r²SCAN+rVV10 run on AlKTe2 (space group C2/c, no. 15) finished: atomic volume = 35 Å^3/atom
r2SCAN run on MnNb2O6 (space group P21/c) finished: atomic volume = 12 Å^3/atom [experiment: MnNb2O6 (Pbcn): volume = 11.73 Å³/atom (diffraction)]
r²SCAN+rVV10 run on RbGaGe4Se10 (space group I-4) finished: atomic volume = 36 Å^3/atom
r²SCAN+rVV10 run on YSbBr3 (space group P-3) finished: atomic volume = 35 Å^3/atom
r2SCAN run on Se8S (space group C2, no. 5) finished: atomic volume = 29 Å^3/atom
r2SCAN run on cubic perovskite UKO3 finished: atomic volume = 16 Å^3/atom
r2SCAN run on PtIr2Rh2Os (space group P4mm, no. 99) finished: atomic volume = 14 Å^3/atom
r2SCAN run on Zn8Au24Th4Ba11Cs (space group P6mm, no. 183) finished: atomic volume = 27 Å^3/atom
PBEsol run on InIrCa4 (space group F-43m, no. 216) finished: atomic volume = 28 Å^3/atom
PBEsol run on Zr10In7N15 (space group P-3m1, no. 164) finished: atomic volume = 15 Å^3/atom
r2SCAN run on Gd3SiO5N (space group Cmc21, no. 36) finished: atomic volume = 14 Å^3/atom
r²SCAN+rVV10 run on Sc3Zr6Ga2Ge6Te (space group Pmmn) finished: atomic volume = 19 Å^3/atom
r2SCAN run on TiHf11Mg11NaB48 (space group P6/mmm, no. 191) finished: atomic volume = 10 Å^3/atom
HSE06 run on CaBa2B2N4 (space group R-3m, no. 166) finished: atomic volume = 17 Å^3/atom
r2SCAN run on Ni3HgIn2 (space group P6/mmm) finished: atomic volume = 17 Å^3/atom
r²SCAN+rVV10 run on CsBa4O4 (space group Cmcm) finished: atomic volume = 31 Å^3/atom
r²SCAN+rVV10 run on Sc2KO2N (space group P-3m1, no. 164) finished: atomic volume = 13 Å^3/atom
r²SCAN+rVV10 run on Hf9PdZn3Pb (space group Amm2) finished: atomic volume = 20 Å^3/atom
r²SCAN+rVV10 run on AlB2-type MnB2 (space group P6/mmm, no. 191) finished: atomic volume = 8 Å^3/atom [experiment: volume = 7.93 Å³/atom (diffraction)]
r²SCAN+rVV10 run on GaZn2AgTe4 (space group I-42m, no. 121) finished: atomic volume = 29 Å^3/atom
r²SCAN+rVV10 run on Cu11Cd6Sn5RuSiTe18Se6 (space group P1) finished: atomic volume = 28 Å^3/atom
HSE06+D3 run on Sn3MgCa2Te6 (space group P-3m1, no. 164) finished: atomic volume = 30 Å^3/atom
r2SCAN run on Fe4Lu3TbSi8 (space group Pmm2, no. 25) finished: atomic volume = 16 Å^3/atom
r2SCAN run on Nb2GeN (space group Cmcm) finished: atomic volume = 14 Å^3/atom
r²SCAN+rVV10 run on ThAc2 (space group I4/mmm, no. 139) finished: atomic volume = 39 Å^3/atom
r2SCAN run on Ga4O5 (space group P-1, no. 2), spin polarisation off finished: atomic volume = 11 Å^3/atom
r²SCAN+D4 run on Hg4Ra4As (space group P-3m1, no. 164) finished: atomic volume = 42 Å^3/atom
r²SCANh run on Nb11PdSr8Tl4O39F (space group P4, no. 75) finished: atomic volume = 14 Å^3/atom
r²SCAN+rVV10 run on Mg2SnTe4 (space group I-4) finished: atomic volume = 35 Å^3/atom
r2SCAN run on Hf3Sc2N6 (space group C2/m, no. 12) finished: atomic volume = 13 Å^3/atom
r²SCAN+rVV10 run on PdS2O7 (space group Cmcm) finished: atomic volume = 13 Å^3/atom
r²SCAN+D4 run on Bi2O2Se (space group I4/mmm, no. 139) finished: atomic volume = 18 Å^3/atom [experiment: volume = 18.49 Å³/atom (diffraction)]